{"formula": "orthorhombic Na₂NiCl₄", "sg": "Cmmm, #65", "xc": "r2SCAN+U", "largest atomic moment [μB]": 1.70, "magnetisation [T]": 0.00, "lead of parallel spins over the best other order [meV per magnetic atom]": -1}
{"formula": "CsTlHfO3", "sg": "Cmcm", "case": "gap: HSE06, wavelength: 589, thickness: 500", "xc": "r2SCAN with independent particles and HSE06's gap, where absorption reaches 1 per μm", "remark": "by direct transitions alone, 0.52 eV above the indirect gap", "photon energy at which absorption reaches 1 per μm [eV]": 4.57}
{"formula": "tetragonal ordered InSb₀.₂₅P₀.₇₅", "sg": "P-4m2, #115", "case": "gap: HSE06, wavelength: 589, thickness: 500", "xc": "r2SCAN with independent particles and HSE06's gap, at long wavelengths", "long-wave refractive index by independent particles": 3.32, "long-wave birefringence by independent particles": 0.054}
{"formula": "trigonal Tl₂CuVCl₆", "sg": "P-3m1, #164", "xc": "r2SCAN+U+rVV10", "remark": "the magnetic order is undecided", "net magnetic moment [μB per atom]": 0.20}
{"formula": "cubic Na₃AcO₃", "sg": "Pm-3m, #221", "xc": "hybrid DFT (HSE06)", "calculated band gap [eV]": 1.72}
{"formula": "cubic LuAuBe₄", "sg": "F-43m, #216", "xc": "DFT (r2SCAN)", "largest atomic moment [μB]": 0.24, "magnetisation [T]": 0.22, "size of the spin polarisation at Fermi level [%]": 8, "lead of parallel spins over the best other order [meV per magnetic atom]": 7}
{"formula": "trigonal iron monosulfide (FeS)", "sg": "P321, #150", "xc": "DFT (r2SCAN)", "calculated least direct gap [eV]": 0.93, "measured": "FeS (P-62c): band gap 0.1 eV (p-type)"}
{"formula": "orthorhombic BiReO₄", "sg": "Cmcm, #63", "xc": "r2SCAN+rVV10", "net magnetic moment [μB per atom]": 0.00}
{"formula": "orthorhombic calcium bromide chloride (CaBrCl)", "sg": "Pnma, #62", "xc": "r2SCAN+rVV10", "formation energy [eV per atom]": -2.54}
{"formula": "cubic Ti₃Co", "sg": "Pm-3n, #223", "xc": "DFT-PBE", "formation energy [eV per atom]": -0.14}
{"formula": "orthorhombic thallous nitrite (TlNO₂)", "sg": "Amm2, #38", "xc": "DFT (r2SCAN)", "calculated least direct gap [eV]": 2.19}
{"formula": "hexagonal LaIBr", "sg": "P6₃mc, #186", "xc": "r2SCAN+rVV10", "net magnetic moment [μB per atom]": 0.00}
{"formula": "cubic tetrafluorogermane (GeF₄)", "sg": "I-43m, #217", "xc": "rev-vdW-DF2", "formation energy [eV per atom]": -2.39}
{"formula": "monoclinic Tl₄TeO₅", "sg": "P2₁, #4", "xc": "r2SCAN+rVV10", "net magnetic moment [μB per atom]": 0.00}
{"formula": "B2 NiZn", "case": "no spin", "xc": "DFT (r2SCAN)", "volume [Å³ per atom]": 11.6, "measured": "NiZn (Pm-3m): volume 12.30 Å³/atom (diffraction)"}
{"formula": "tetragonal RbTi₂HTe₂", "sg": "P4/mmm, #123", "xc": "r2SCAN+rVV10", "bulk modulus [GPa]": 42}